DFT results

* monoclinic calcium silicide (Ca2Si3) in C2/m: LDA (remark: doubtful: it includes the strain energy of another functional's geometry) formation energy -0.2 eV/atom
* ZrRuPdGa in F-43m: r2SCAN-L volume 16 Å³/atom
* CsHO in Cmc21, +1.5% biaxial strain in the (001) plane: r2SCAN+D3(BJ) (remark: without LO-TO splitting) highest zone-center phonon 3608 cm-1
* monoclinic AlGa3P2Sb2 in C2, -1% biaxial strain in the (100) plane: r2SCAN energy relative to the unstrained cell 1.768 meV/atom, mean in-plane stress, positive in tension -1.184 GPa
* tetragonal ordered Mg2Si0.5Sn0.5 in P4/mmm: HSE06 calculated smallest direct gap 0.393 eV
* rhombohedral Hf3Mg2 intermetallic in R-3m: HSE06 (remark: doubtful: it includes the strain energy of another functional's geometry) formation energy 0.2 eV/atom
* CaZnGa3 in I-4m2: BEEF-vdW formation energy -0.4 eV/atom
* tetragonal La2Zn2AsSbO2 in P4mm, +2.4% biaxial strain in the (001) plane: HSE06 (remark: without LO-TO splitting) highest zone-center phonon 393 cm-1
* trigonal cesium potassium cadmium arsenide (CsKCd2As2) in P-3m1: PET-OMat-S+D3(BJ) (machine-learned potential) (remark: without LO-TO splitting) highest zone-center phonon 189 cm-1
* monoclinic Sr5TeS3Se in Cm: PBEsol (remark: doubtful) electron effective mass 0.38 m_e
* LuScZnIn in I4/mmm, -1.5% biaxial strain in the (110) plane: r2SCAN lattice constant a 4.930 Å, lattice constant c 13.97 Å, density 7.831 g/cm³, mean distance to the nearest neighbour 2.974 Å, shortest distance from In to its first shell of neighbours 3.082 Å, longest distance from In to its first shell of neighbours 3.544 Å
* GaAl3P3Sb in Cm: PET-OMat-S (machine-learned potential) elastic Debye temperature 399.3 K
* tetragonal indium gallium aluminum nitride (In2Ga2AlN5) in I-4m2: PET-OMat-S (machine-learned potential) bulk modulus 149 GPa
* rhombohedral cadmium mercury telluride (CdHg6Te7) in R3m: LDA formation energy -0.1 eV/atom
* monoclinic BaIn2TeSe3 in C2, -3% biaxial strain in the (100) plane: r2SCAN lattice constant a 6.916 Å, lattice constant b 11.38 Å, lattice constant c 6.443 Å, density 5.380 g/cm³, mean distance to the nearest neighbour 2.740 Å, shortest distance from Ba to its first shell of neighbours 3.324 Å
* tetragonal strontium copper oxide (SrCu3O4) in P4/mmm: PBEsol+SOC density of states within about 0.4 eV of the Fermi level 0.341 states/eV per atom, largest spin moment on one atom 0.347 μB, largest orbital moment on one atom, in size 0.055 μB
* monoclinic titanium tin selenide (TiSn3Se8) in P2/m, +2.4% uniaxial strain along [100]: r2SCAN+D3(BJ) volume 25 Å³/atom
* rhombohedral lead cadmium tin sulfide (Pb2CdSnS4) in R3m: PET-OMat-S (machine-learned potential) lowest optical phonon at the zone centre (negative if imaginary) 33.95 cm⁻¹
* tetragonal AgAu5Cd2 intermetallic in I4/mmm, on the lattice of AgAu5In2: r2SCAN (remark: without LO-TO splitting) highest zone-center phonon 143 cm-1
* tetragonal BaSrCu2S2F2 in P4mm, +1.2% shear strain between [110] and [001]: r2SCAN+D4 calculated smallest direct gap 2.024 eV
* monoclinic lithium vanadium fluoride (LiVF6) in C2/m, -1.2% uniaxial strain along [001]: r2SCAN+D3(BJ) lowest optical phonon at the zone centre (negative if imaginary) -47.49 cm⁻¹, mean electronic relative permittivity 2.497, long-wavelength refractive index (mean over directions) 1.580
* tetragonal Mg2WAu3 intermetallic in P4/mmm: r2SCAN density of states within about 0.2 eV of the Fermi level 0.419 states/eV per atom, Drude plasma energy (mean over directions) 6.004 eV, Drude plasma energy (in the basal plane) 6.705 eV, Drude plasma energy (along c) 4.271 eV, resistivity times mean free path, ρλ (mean over directions) 11.06 10⁻¹⁶ Ω m², resistivity times mean free path, ρλ (in the basal plane) 9.501 10⁻¹⁶ Ω m²
* triclinic Mg2Au4Se5S3 in P1: PBEsol formation energy -0.4 eV/atom
* monoclinic K3Rh3Te5Se in Cm: PET-OMat-S (machine-learned potential) transverse speed of sound in a polycrystal 1.900 km/s, elastic Debye temperature 207.9 K
* orthorhombic Ga5AlP4Sb2 in Pmm2: MACE-MPA-0 (machine-learned potential) shear modulus (Hill average) 36.11 GPa, Young's modulus (Hill average) 92.52 GPa, Poisson's ratio (Hill average) 0.281, Vickers hardness (empirical estimate) 5.452 GPa, longitudinal speed of sound in a polycrystal 5.199 km/s, transverse speed of sound in a polycrystal 2.869 km/s
* rhombohedral lead bismuth telluride (Pb3Bi2Te6) in R-3m: r2SCAN+rVV10 (remark: without LO-TO splitting) highest zone-center phonon 138 cm-1
* tetragonal calcium palladium copper germanide (CaPdCuGe2) in I-4m2: PBEsol density of states within about 0.2 eV of the Fermi level 0.453 states/eV per atom, shear modulus (Hill average) 33.36 GPa, Young's modulus (Hill average) 89.47 GPa, elastic constant C11 145.8 GPa, elastic constant C12 43.90 GPa, elastic constant C13 80.76 GPa
* trigonal Al3NPAs in P3m1, +1% biaxial strain in the (11-20) plane, other dimensions held: PBEsol energy relative to the unstrained cell 2.369 meV/atom, mean in-plane stress, positive in tension 2.191 GPa
* SrMgPt2Sn in I-4m2: PBEsol density of states within about 0.2 eV of the Fermi level 0.441 states/eV per atom, shear modulus (Hill average) 26.26 GPa, Young's modulus (Hill average) 71.88 GPa, elastic constant C11 110.8 GPa, elastic constant C12 70.50 GPa, elastic constant C13 81.31 GPa
* AlGeP in P3m1: PBEsol transverse speed of sound in a polycrystal 3.720 km/s, elastic Debye temperature 443.8 K
* SeOF2 in P21/m, at 3 GPa: PBEsol+D3 volume 13 Å³/atom [experimental value: SeOF2 (Pca21) at ambient pressure: volume = 16.44 Å³/atom (diffraction)]
* Sr2ZnO2I2 in C2/m: DD-r2SCANH calculated band gap 5.5 eV